Calculated properties

With PBEsol, we obtain for Bi2FeAlO6 in R3, rhombohedral an a-axis lattice constant of 5.474 Å, a c-axis lattice parameter of 13.56 Å, a theoretical density of 8.451 g/cm³ and a mean distance to the closest neighbouring atom of 1.996 Å. Calculations on Ag3VO4 in C2/c with r²SCAN yield an a-axis lattice constant of 10.08 Å, a lattice parameter b of 4.983 Å, a c-axis lattice parameter of 10.21 Å, a theoretical density of 6.301 g/cm³, a mean distance to the closest neighbouring atom of 1.912 Å and an angle β between the conventional lattice vectors a and c of 115.7 degrees. As measured, it has a = 10.176, b = 4.978, c = 10.214 Å (single crystal, 100 K, single-crystal X-ray diffraction, on the paper's own axes). Calculations on wurtzite SiGe in P6_3mc, hexagonal with r2SCAN+rVV10 yield a computed energy band gap of 0.61 eV. When Si0.5Ge0.5 (alloy, amorphous) is measured, the optical gap is 1.45 eV (film, hydrogenated a-Si,Ge:H, about 50 at.% Ge, glow discharge, Tauc plot). With PET-MAD-S 1.6+D3(BJ) (machine-learned potential), we obtain for orthorhombic silicon(IV) sulfide (remark: without LO-TO splitting) a highest phonon wavenumber at q = 0 (without LO–TO splitting) of 626 cm⁻¹. When it is measured, the highest zone-centre phonon is 630 cm⁻¹ (bulk chain structure of edge-sharing tetrahedra, Raman). Calculations on Co3Zn3As2 in Pmm2, orthorhombic with MACE-MPA-0 (machine-learned potential) yield a V/N of 14.4 Å³/atom. With MACE-MPA-0 (machine-learned potential), we obtain for HgZn3S2Se2 in Cm, monoclinic (+0.75% uniaxial strain parallel to [100]) a V/N of 23.6 Å³/atom. Calculations on cubic rubidium trifluorocadmate in Pm-3m, cubic with r2SCAN+D4 (remark: without LO-TO splitting) yield a highest phonon wavenumber at q = 0 (without LO–TO splitting) of 429 cm⁻¹. Calculations on RuCo3Si8 in R-3m with SevenNet-0 (machine-learned potential) yield a bulk modulus K of 162 GPa. With PET-MAD-S 1.6 (machine-learned potential), we obtain for Ta5TiC6 in C2/m, monoclinic ((001) plane strained biaxially by +1.5%) a V/N of 11.1 Å³/atom. Calculations on B2 PdAl in Pm-3m, cubic ((110) plane strained biaxially by +1%) with MACE-MPA-0 (machine-learned potential) yield an energy relative to the unstrained structure of 2.032 meV/atom and an average of the two in-plane principal stresses (tension taken as positive) of 2.215 GPa. With PBE, we obtain for RbAlSiO4 in P63 (on the lattice of KAlSiO4) a computed Eg^dir of 5.079 eV. Calculations on B20 manganese silicide ((001) in-plane biaxial strain of -2.25%, no out-of-plane cell relaxation) with LDA yield a magnetic moment per atom of 0.21 Bohr magnetons per atom. Experiment gives unstrained MnSi (B20, P213) a saturation moment per atom of 0.2 μB (spontaneous moment per Mn; helimagnetic in zero field). With MACE-MPA-0 (machine-learned potential), we obtain for Al3N2P in P3m1 a ΔEf of -0.95 eV atom⁻¹. With PBE, we obtain for anti-K2NiF4-type Sr4Sb2O a V/N of 31.1 Å³/atom. Calculations on AuBiSe2 in P3m1, trigonal with PBEsol yield a N(E) within ~0.2 eV of EF of 0.259 states/eV per atom and an avg. Fermi velocity vF of 4.456 10⁵ m/s. With PET-OMAD-S (machine-learned potential), we obtain for MgB2C2 in P-3m1, trigonal a V/N of 7.3 Å³/atom. Calculations on ZrC (zirconium(IV) carbide) in Fm-3m, cubic (keeping the TaC lattice) with PBEsol (remark: without LO-TO splitting) yield a highest phonon wavenumber at q = 0 (without LO–TO splitting) of 576 cm⁻¹. With PBE, we obtain for kesterite Cu2ZnSnSe4 in I-4 (+2% biaxial strain in the (001) plane) an a-axis lattice constant of 5.885 Å, a c-axis lattice parameter of 11.25 Å, a theoretical density of 5.344 g/cm³, a mean distance to the closest neighbouring atom of 2.482 Å, a shortest Zn–neighbor distance in the first coordination shell of 2.510 Å and a longest center-to-vertex distance in the Zn coordination polyhedron of 2.510 Å. In experiments on Cu2ZnSnSe4 (tetragonal, I-4), the density is 5.657 g/cm³ (single crystal, grown by chemical transport, X-ray density). In experiments on unstrained Cu2ZnSnSe4 (I-4), a = 5.682 Å (powder XRD). Calculations on MgCdZn2O4 in P3m1, trigonal (at a pressure of 8 GPa) with LDA yield a V/N of 11.8 Å³/atom. Calculations on KYCo2O6 in P4/mmm with PBEsol yield a theoretical density of 5.457 g/cm³, a mean distance to the closest neighbouring atom of 1.998 Å, an a-axis lattice constant of 5.400 Å, a c-axis lattice parameter of 3.568 Å and a ⟨dNN⟩ (Y site, 12-fold coordination) of 2.536 Å. Calculations on CrMoN2 in R-3m, rhombohedral with SevenNet-0 (machine-learned potential) (remark: not the ground state) yield a C44 of 96.47 GPa, a polycrystalline Poisson's ratio ν (Hill average) of 0.374, a longitudinal acoustic velocity (polycrystalline average) of 5.910 km s⁻¹, a S-wave velocity of the polycrystalline material of 2.647 km s⁻¹ and a Debye temperature (elastic) of 422.1 K. With r²SCAN, we obtain for AgNiPbO4 in Imma, orthorhombic a largest on-site spin moment of 1.300 μ_B. Calculations on MgZnGaAl3O8 in R3m, rhombohedral ((0001) plane strained biaxially by +0.8%) with PET-OMat-S (machine-learned potential) yield a V/N of 10.1 Å³/atom. With PET-MAD-S 1.6 (machine-learned potential), we obtain for HfWSe4 in Pc, monoclinic an arithmetic mean of the Voigt and Reuss shear moduli of 36.24 GPa, a Young's modulus (Voigt–Reuss–Hill average) of 96.47 GPa, a polycrystalline Poisson's ratio ν (Hill average) of 0.331, a longitudinal acoustic velocity (polycrystalline average) of 4.105 km s⁻¹, a S-wave velocity of the polycrystalline material of 2.064 km s⁻¹ and a Debye temperature (elastic) of 245.7 K. With PET-OMat-S (machine-learned potential), we obtain for W6PtCu in Pm-3 an arithmetic mean of the Voigt and Reuss shear moduli of 88.02 GPa, a Young's modulus (Voigt–Reuss–Hill average) of 238.1 GPa, a C11 of 507.8 GPa, a C12 of 149.1 GPa and a C44 of 52.27 GPa. With PBEsol, we obtain for CaCd5O6 in P-62m, hexagonal (remark: doubtful: the gap is so narrow that the bands may be crossed or inverted) a computed Eg^dir of 0.554 eV. With PBE, we obtain for Co4GeTi in P-6m2, hexagonal (at a pressure of 5 GPa) an a-axis lattice constant of 4.015 Å, a c-axis lattice parameter of 4.938 Å, a theoretical density of 8.582 g/cm³, a mean distance to the closest neighbouring atom of 2.368 Å, a shortest Ge–neighbor distance in the first coordination shell of 2.318 Å and a longest center-to-vertex distance in the Ge coordination polyhedron of 2.626 Å. Calculations on Na2TaNbO6 in R-3, rhombohedral (-2% uniaxial strain parallel to [0001]) with PBE yield an energy relative to the unstrained structure of 3.447 meV/atom and a uniaxial stress (tension positive) of -4.224 GPa. With WC, we obtain for anhydrite (anhydrous calcium sulfate) (remark: doubtful: it includes the strain energy of another functional's geometry) a ΔEf of -2.29 eV atom⁻¹. In experiments on CaSO4 (Cmcm), the formation enthalpy is -1434.1 kJ/mol (orthorhombic, 298 K). With MACE-MPA-0 (machine-learned potential), we obtain for Mg2CdZn2O5 in R3m, rhombohedral a V/N of 13.2 Å³/atom. With WC, we obtain for ZnTiAg2 in Fm-3m a N(E) within ~0.2 eV of EF of 0.492 states/eV per atom and an avg. Fermi velocity vF of 4.163 10⁵ m/s. Calculations on Al4NP2As in R3m with PBEsol (remark: doubtful: it includes the strain energy of another functional's geometry) yield a ΔEf of -0.50 eV atom⁻¹.